Computed values

compound, symmetry, case, theory, remark, calculated band gap [eV], measured
hexagonal In2GaAlO6, P-6m2, -, GW (G₀W₀@PBEsol), -, 3.46, -
cubic dicopper oxide, Pn-3m, -, PBE0, -, 2.88, "band gap 2.17 eV (cuprite, single crystal, 1.2 K, optical absorption)"
monoclinic SnGeBi2Sb2Te8, P2, -, HSE06, "doubtful: the step to a band edge, which was taken from another method's bands, may not hold here", 0.31, -
BaSrTi2O6, Amm2, +2.4% biaxial strain in the (001) plane, PBEsol, -, 2.03, "Ba0.5Sr0.5TiO3 (alloy, Pm-3m): optical gap 3.2 eV (film, spin-coated at 8000 rpm on Si, annealed at 850 C, Tauc plot from reflectance)"
rhombohedral Hf5C2N3, R-3m, (0001) plane strained biaxially by +2.4%, PW91, -, 0.00, -
monoclinic Ca2Ti2MnO8, C2/m, -, r2SCANh, -, 3.74, -
AuGaSe2, I222, on the lattice of TlGaSe2, PBE, -, 0.00, -
tungsten diselenide, -, 2D form, HSE03, -, 0.00, -
monoclinic ordered GaP0.5As0.5, Cm, -, HSE06@PBE, -, 1.59, "GaP0.5As0.5 (alloy, F-43m): band gap 2.0 eV (300 K)"
h-BN, P63/mmc, "+2% uniaxial strain along [11-20], other dimensions held", HSE06@PBE, -, 4.71, "unstrained BN (hexagonal, P63/mmc): band gap 6.4 eV (approximate)"
wurtzite ZnO, P63mc, +5.4% shear strain between [0001] and [11-20], HSE06@PBE, -, 2.40, "unstrained ZnO (wurtzite, P63mc): band gap 3.2 eV"
SnGeSb4Te8, -, "2D form, -0.8% in-plane uniaxial strain perpendicular to the shortest lattice vector", HSE06, -, 0.36, -